Simulation summary

- Mg2TiO4 (P-3m1, no. 164): HSE06 hybrid DFT calculated direct gap Eg,dir 6.046 eV
- Al3B2As5 (R3m, no. 160), biaxially strained by -2.4% in the (10-10) plane: LAK calculated direct gap Eg,dir 0.772 eV
- SnCdSeTe (Pm, no. 6), constrained to the SnZnSeTe lattice: HSE06 hybrid DFT (remark: doubtful) calculated direct gap Eg,dir 0.920 eV
- LuRhH6 (R-3m): HSE06 hybrid DFT calculated direct gap Eg,dir 2.911 eV
- Ba2ScLiO4 (P4/mmm, no. 123): HSE06 hybrid DFT calculated direct gap Eg,dir 3.257 eV
- Tl3NbS4 (I-43m, no. 217): DD-r²SCANH+SOC calculated direct gap Eg,dir 3.300 eV; vs measured: optical gap = 2.5 eV (optical transmittance edge)
- ordered GeS0.5Te1.5 (Cm, no. 8), biaxially strained by +0.8% in the (001) plane: MS-B86bl (remark: doubtful: a label or description may not fit the structure that was computed) calculated direct gap Eg,dir 0.442 eV
- TlHSe (Pm), on the lattice of CsHSe: r²SCAN+rVV10 calculated direct gap Eg,dir 1.823 eV
- LaOH (R-3m, no. 166): HSE06 hybrid DFT calculated direct gap Eg,dir 4.817 eV
- TeS2 (P-3m1, no. 164): SCAN calculated direct gap Eg,dir 0.489 eV
- IrPS (P213, no. 198): HSE06 hybrid DFT calculated direct gap Eg,dir 3.460 eV
- TaPO5 (P4/nmm): DFT-LDA calculated direct gap Eg,dir 4.238 eV
- Ga6AlAsSb6 (Imm2, no. 44): DFT (PBEsol) calculated direct gap Eg,dir 0.174 eV
- LaGaSe2 (Pmn21, no. 31): LAK calculated direct gap Eg,dir 2.161 eV
- ZrRuIrAl (F-43m, no. 216): rev-vdW-DF2 (remark: doubtful: the gap is so narrow that the bands may be crossed or inverted) calculated direct gap Eg,dir 0.138 eV
- Au2CaGeSe2Te2 (C2, no. 5): HISS+SOC (remark: doubtful: the cells may differ in a second way, such as a distortion that only some of them made, so their differences needn't come from the stated change) calculated direct gap Eg,dir 2.248 eV
- In2TeS4 (C2/m, no. 12): GLLB-SC calculated direct gap Eg,dir 2.018 eV
- ordered Ga0.6Al0.4As0.2Sb0.8 (Imm2, no. 44), +0.75% [010] uniaxial strain: HSEsol calculated direct gap Eg,dir 0.891 eV
- Cs2NaTlF6 (Fm-3m, no. 225): B3LYP calculated direct gap Eg,dir 5.742 eV
- Li2CaMgBr4Cl2 (P1, no. 1), -2% [010] uniaxial strain: HSE06 hybrid DFT calculated direct gap Eg,dir 5.918 eV
- AgInSiS4 (I-4): DD-r²SCANH calculated direct gap Eg,dir 3.603 eV
- TaNO (C2/m), -4.5% uniaxial strain along [001]: HSE06 hybrid DFT calculated direct gap Eg,dir 3.555 eV; vs measured: unstrained TaNO (C2/m): smallest direct gap = 2.59 eV (powder, optical)
- BaMg2Sb2 (I4/mmm, no. 139): WC calculated direct gap Eg,dir 0.701 eV
- Na2YBiSe4 (P2/m, no. 10): DFT (PBEsol) calculated direct gap Eg,dir 1.780 eV
- Li2SiS3 (Cmc21, no. 36): evGW0@PBEsol calculated direct gap Eg,dir 5.202 eV
- ZrSiC2 (P3m1, no. 156), biaxially strained by +2.4% in the (0001) plane: WC calculated direct gap Eg,dir 0.917 eV
- ordered Ag2Te0.5Se0.5 (P4mm, no. 99): WC calculated direct gap Eg,dir 1.678 eV
- delafossite CuAlO2 (R-3m), +0.8% uniaxial strain along [11-20]: r2SCAN meta-GGA calculated direct gap Eg,dir 2.870 eV
- ordered Cd0.2Hg0.4Mg0.4Te (R3m, no. 160): DFT (PBEsol) calculated direct gap Eg,dir 0.152 eV
- NaCdTeI (R3m, no. 160): SCAN calculated direct gap Eg,dir 1.768 eV
- Ga3Al5As8 (R3m), on the lattice of Ga3Al5P8: r²SCAN0+SOC calculated direct gap Eg,dir 3.355 eV
- Ba2GaVO6 (Fm-3m, no. 225), constrained to the Ba2GaTaO6 lattice: DSH calculated direct gap Eg,dir 3.476 eV